Calculated properties

Task: estimate the DFT-PBEsol result for S5 Ta1 V1 (#2).
Answer: density of states within about 0.4 eV of the Fermi level 0.514 states/eV per atom

Q: What does DFT-r2SCAN give for Mn1 N1 (#139) ((100) in-plane biaxial strain of +2%)?
A: The density of states within about 0.4 eV of the Fermi level is 0.302 states/eV per atom, the largest spin moment on one atom is 3.529 μB, the energy relative to the unstrained cell is 10.49 meV/atom and the mean in-plane stress, positive in tension is 8.853 GPa.
Experiment gives unstrained Mn1 N1 (theta-Mn1 N1, tetragonally distorted NaCl type, I4/mmm) an ordered moment of 3.3 μB (for Mn, 300 K, neutron powder diffraction).

Q: What does DFT-PBEsol give for As4 Be1 Pb2 Zn1 (#42)?
A: The density of states within about 0.4 eV of the Fermi level is 0.137 states/eV per atom.

Task: estimate the rev-vdW-DF2 result for 1T-VTe₂ (ISPIN = 1).
Answer: density of states within about 0.4 eV of the Fermi level 0.826 states/eV per atom and energy relative to the ferromagnetic start 15.84 meV per V atom

Q: What does DFT-HSE06 give for O1 V1 (#119)?
A: The density of states within about 0.4 eV of the Fermi level is 0.303 states/eV per atom and the largest spin moment on one atom is 1.797 μB.

Q: What does DFT (LDA) give for C4 Pb7 Si1 (#156)?
A: The density of states within about 0.4 eV of the Fermi level is 0.314 states/eV per atom.

Q: What does DFT-PBEsol give for ordered TiTa₀.₅Nb₀.₅CoAl₅ (#139)?
A: The density of states within about 0.4 eV of the Fermi level is 0.777 states/eV per atom, the shear modulus (Hill average) is 82.75 GPa, the Young's modulus (Hill average) is 206.4 GPa, the elastic constant C11 is 304.2 GPa, the elastic constant C12 is 35.36 GPa and the elastic constant C13 is 79.13 GPa.

Q: What does r2SCAN+D3(BJ)+SOC give for Nb1 S1 Se7 Sn3 (#156)?
A: The density of states within about 0.4 eV of the Fermi level is 0.207 states/eV per atom.

Q: What does rVV10 give for C4N5S3 (P-1) (at 2 GPa)?
A: The density of states within about 0.4 eV of the Fermi level is 0.166 states/eV per atom.

Q: What does DFT-r2SCAN give for Au1 Pt9 Sn2 (#123)?
A: The density of states within about 0.4 eV of the Fermi level is 0.754 states/eV per atom.

Task: estimate the DFT (LDA) result for Sn3 Ta1 Te8 (#164).
Answer: density of states within about 0.4 eV of the Fermi level 0.577 states/eV per atom

Task: estimate the PBEsol+SOC result for Fe10 Pb1 Sn1 (#12).
Answer: density of states within about 0.4 eV of the Fermi level 0.849 states/eV per atom, largest spin moment on one atom 2.604 μB and largest orbital moment on one atom, in size 0.082 μB

Task: estimate the HISS+SOC result for Nb1 Rh6 Ti1 Tl4 (#65).
Answer: density of states within about 0.4 eV of the Fermi level 0.353 states/eV per atom

Q: What does vdW-DF2 give for Mn3NbZn8 (P3m1) (at 5 GPa)?
A: The density of states within about 0.4 eV of the Fermi level is 0.619 states/eV per atom and the spin polarisation near the Fermi level is -38.85 %.

Q: What does r2SCAN+D3(BJ) give for ZrSeTe (P21/m)?
A: The density of states within about 0.4 eV of the Fermi level is 0.150 states/eV per atom and the energy relative to the C2/m order is 5.982 meV/atom.

Task: estimate the DFT-r2SCAN result for ordered YNi₄Si₀.₅Ge₀.₅ (#71) (+2% (001) biaxial strain, out-of-plane dimension fixed).
Answer: density of states within about 0.4 eV of the Fermi level 0.647 states/eV per atom, energy relative to the unstrained cell 12.09 meV/atom and mean in-plane stress, positive in tension 6.832 GPa

Q: What does rev-vdW-DF2 give for Pt1 Se4 Ti1 (#164)?
A: The density of states within about 0.4 eV of the Fermi level is 0.369 states/eV per atom.

Task: estimate the BLYP result for Al13 C2 (#166).
Answer: density of states within about 0.4 eV of the Fermi level 0.358 states/eV per atom

Q: What does vdW-DF-cx give for Mn3Al2B2 (Cmmm) (spins ferromagnetic)?
A: The density of states within about 0.4 eV of the Fermi level is 0.670 states/eV per atom, the spin polarisation near the Fermi level is -27.21 % and the largest spin moment on one atom is 1.600 μB.

Task: estimate the DFT-PBEsol result for ordered Hf₀.₂₅Zr₀.₂₅Ti₀.₅NbGe (#38) (-1% strain applied along the [100] axis).
Answer: density of states within about 0.4 eV of the Fermi level 0.542 states/eV per atom, energy relative to the unstrained cell 1.681 meV/atom and uniaxial stress, positive in tension -2.967 GPa

Task: estimate the DFT-r2SCAN result for Ti6O (P-31c) (+3.6% biaxial strain in the (10-10) plane, other dimensions held).
Answer: density of states within about 0.4 eV of the Fermi level 0.840 states/eV per atom, energy relative to the unstrained cell 34.42 meV/atom and mean in-plane stress, positive in tension 9.694 GPa

Q: What does DFT-HSE06 give for Se5 Te1 Zn6 (#164)?
A: The density of states within about 0.4 eV of the Fermi level is 0.110 states/eV per atom.

Task: estimate the DFT-HSE06 result for Cu2 S4 Sn1 Zn1 (#40).
Answer: density of states within about 0.4 eV of the Fermi level 0.130 states/eV per atom

Q: What does optPBE-vdW give for Ni4 Sb1 Sn3 (#8)?
A: The density of states within about 0.4 eV of the Fermi level is 0.479 states/eV per atom.

Q: What does DFT-HSE06 give for Al6 La1 Mn1 (#123) (ferromagnetic configuration)?
A: The density of states within about 0.4 eV of the Fermi level is 0.272 states/eV per atom, the spin polarisation near the Fermi level is -30.91 % and the largest spin moment on one atom is 3.485 μB.

Q: What does GAM give for Mo4 S1 Te9 Ti1 (#8)?
A: The density of states within about 0.4 eV of the Fermi level is 0.406 states/eV per atom.

Q: What does DFT-r2SCAN give for Fe3 Ir2 Ni6 Pd1 (#25)?
A: The density of states within about 0.4 eV of the Fermi level is 0.689 states/eV per atom, the spin polarisation near the Fermi level is -28.86 % and the largest spin moment on one atom is 3.212 μB.

Q: What does DFT-PBEsol give for Co1 Fe3 Ta1 Zr1 (#160)?
A: The density of states within about 0.4 eV of the Fermi level is 1.141 states/eV per atom and the largest spin moment on one atom is 1.341 μB.

Task: estimate the DFT-HSE06 result for La2 Ni1 Sn1 (#62).
Answer: density of states within about 0.4 eV of the Fermi level 0.527 states/eV per atom

Task: estimate the r2SCAN+rVV10 result for 4Hb-TaS₂ ((0001) in-plane biaxial strain of +1%).
Answer: density of states within about 0.4 eV of the Fermi level 0.521 states/eV per atom

Task: estimate the DFT (LDA) result for CoCu4Al7 (Cmm2).
Answer: density of states within about 0.4 eV of the Fermi level 0.403 states/eV per atom

Q: What does DFT-r2SCAN give for ordered V₃Al₀.₅Ga₀.₅ (#115) ((001) in-plane biaxial strain of -1%)?
A: The density of states within about 0.4 eV of the Fermi level is 1.188 states/eV per atom, the spin polarisation near the Fermi level is -12.55 % and the largest spin moment on one atom is 0.574 μB.